Calculated properties

Co3Mo (Pm-3m, No. 221) by r²SCAN => formation energy 0.2 eV atom⁻¹ [measured: Co3Mo (P63/mmc): formation enthalpy -21.2 kJ/mol (298 K, solid-electrolyte emf data)]
ZrScP2 (R-3m, No. 166) by r²SCAN => formation energy -1.6 eV atom⁻¹
Cs4HFBr2 (P2/m, No. 10) by SevenNet-0 (machine-learned potential) => formation energy -1.6 eV atom⁻¹
CdHg3S2Te2 (Amm2) by r²SCAN => formation energy -0.3 eV atom⁻¹